Calculated properties

Q: What does PBE give for a substitutional Ag impurity at the Mg site (next to 2 P and 2 Se) in Mg$_{4}$P$_{2}$Se [P4/mmm, No. 123] (1 out of 16)?
A: The length of lattice vector a is 5.387 angstrom, the lattice parameter c is 5.278 angstrom, the avg. dopant–NN distance (4 neighbors) is 2.741 angstrom and the change in average atomic volume is 0.831 %.

Task: estimate the PBE result for ordered MgSn$_{0.25}$Ge$_{0.25}$Si$_{0.5}$N$_{2}$ [P1, No. 1] (remark: doubtful: it includes the strain energy of another functional's geometry).
Answer: ΔE$_{f}$ -0.87 eV per atom

Q: What does LDA give for Ru$_{3}$Co (001) [C2/m, No. 12] (film thickness 9.1 Å) (remark: doubtful)?
A: The work function is 4.91 eV.

Task: estimate the EAM (force field) result for NiCu$_{2}$Al (11-20) [P3m1, No. 156] (film thickness 5.3 Å).
Answer: surface energy σ 1.58 J m⁻²

Task: estimate the SevenNet-l3i5 (machine-learned potential) result for Y$_{4}$Sb$_{2}$S$_{3}$ [P-6m2, No. 187].
Answer: G$_{Hill}$ 16.28 GPa, polycrystalline Young's modulus (Hill) 44.53 GPa, single-crystal elastic constant C11 69.32 GPa, single-crystal elastic constant C12 56.91 GPa, single-crystal elastic constant C13 38.19 GPa and single-crystal elastic constant C33 99.86 GPa

Task: estimate the LDA result for the (110) surface of zinc-blende HfC [F-43m] (14.1 Å film) (remark: doubtful: the gap is so narrow that the bands may be crossed or inverted).
Answer: calculated minimum vertical band gap 0.333 eV

Task: estimate the LDA (VWN) result for PbSb$_{2}$Te$_{4}$ [R-3m, No. 166].
Answer: calculated energy band gap 0.25 eV

Q: What does HSE06@PBE give for ordered MoS$_{1.25}$Se$_{0.75}$ [P3m1, No. 156]?
A: The calculated largest E$_{g}$ near the Fermi energy is 0.835 eV and the calculated electronic gap between occupied and empty levels is 0.835 eV.

Task: estimate the HSE06 result for ordered AlP$_{0.2}$As$_{0.6}$Sb$_{0.2}$ (11-20) [R3m, No. 160] (film thickness 8.1 Å).
Answer: conduction band minimum below the vacuum level 3.98 eV

Q: What does PBE give for Fe$_{3}$CoB$_{2}$ (110) [Fmm2, No. 42] (film thickness 5.4 Å)?
A: The DOS near E$_{F}$ (about ±0.2 eV) is 0.795 states/eV per atom, the spin polarisation in the vicinity of the Fermi level is -43.36 % and the largest single-site spin moment (m$_{max}$) is 2.595 Bohr magnetons.

Q: What does PBEsol give for FeSe [P6$_{3}$/mmc, No. 194]?
A: The mean atomic volume is 14.8 A^3/atom.
Experiment gives it a volume of 17.02 Å³/atom (diffraction).

Task: estimate the r2SCAN+D3(BJ) result for a neutral Mg vacancy (next to 4 Te) in ordered Mg$_{0.4}$Zn$_{0.6}$Se$_{0.2}$Te$_{0.8}$ [Cm, No. 8] (30-atom supercell) (remark: doubtful: the moment doesn't fit the electron count, so bands are partly filled on this k-mesh).
Answer: total spin moment per cell 1.548 Bohr magnetons and largest single-site spin moment (m$_{max}$) 0.238 Bohr magnetons

Q: What does PBEsol give for Ga substituting for Sn in SnSi4C5 [Cm] (1 in 5)?
A: The length of lattice vector a is 10.51 angstrom, the lattice parameter b is 3.135 angstrom, the lattice parameter c is 7.773 angstrom, the avg. dopant–NN distance (4 neighbors) is 2.036 angstrom and the change in average atomic volume is -1.081 %.

Task: estimate the optB88-vdW result for a film with its surfaces parallel to the (010) planes of ordered CaSn$_{0.5}$Ge$_{0.5}$ (around 9 Å in thickness, indices relative to the ordered structure's axes).
Answer: work function 3.58 eV

Task: estimate the r2SCAN result for RbNiCl$_{3}$ [P6$_{3}$/mmc, No. 194].
Answer: calculated largest E$_{g}$ near the Fermi energy 2.246 eV and calculated electronic gap between occupied and empty levels 2.246 eV

Q: What does PBEsol give for a substitutional C impurity at the N site (site 3 of 4) in ordered In$_{0.75}$Al$_{0.25}$N [P3m1, No. 156] (6.25% C-doped)?
A: The length of lattice vector a is 3.420 angstrom, the lattice parameter c is 11.27 angstrom, the avg. dopant–NN distance (4 neighbors) is 2.142 angstrom and the change in average atomic volume is 0.378 %.

Q: What does PBE give for PdSeS (010) [P2$_{1}$/c, No. 14] (film thickness 5.7 Å) (remark: doubtful: it includes the strain energy of another functional's geometry)?
A: The surface energy σ is 0.30 J m⁻².

Q: What does LDA give for the (100) surface of Ru5Si3 [Pbam] (7.8 Å film)?
A: The average nearest-neighbor distance ⟨d$_{NN}$⟩ is 2.393 angstrom, the film thickness measured between the outermost atomic centers is 6.739 angstrom and the min. internuclear distance is 2.325 angstrom.

Q: What does r2SCAN give for a neutral Sn self-interstitial in Cs$_{2}$SnBrClI$_{4}$ [I4mm, No. 107] (36-atom cell, chemical potentials of the pure elements) (remark: doubtful)?
A: The ΔE$_{f}$ is 0.27 eV.

Task: estimate the PBEsol result for a film with its surfaces parallel to the (010) planes of MgIn$_{2}$ (approximately 9 Å in thickness, {001}-oriented with respect to the parent tetragonal axes).
Answer: work function 3.99 eV

Q: What does PBE+D3 give for ordered In$_{0.75}$Ga$_{0.25}$Se$_{0.25}$S$_{0.75}$ [Pm, No. 6] (remark: doubtful: it includes the strain energy of another functional's geometry)?
A: The ΔE$_{f}$ is -0.59 eV per atom.

Task: estimate the PBEsol result for ScTe$_{2}$Sb$_{3}$Se (11-20) [R3m, No. 160] (film thickness 10.4 Å).
Answer: DOS near E$_{F}$ (about ±0.2 eV) 0.306 states/eV per atom

Task: estimate the r2SCAN result for HfTaC$_{2}$ (11-20) [R-3m, No. 166] (film thickness 6.4 Å).
Answer: work function 3.69 eV

Task: estimate the LDA result for a substitutional C impurity at the N site in rock-salt ZrN (1 out of 16) (remark: doubtful: it includes the strain energy of another functional's geometry).
Answer: ΔE$_{sub}$ 2.32 eV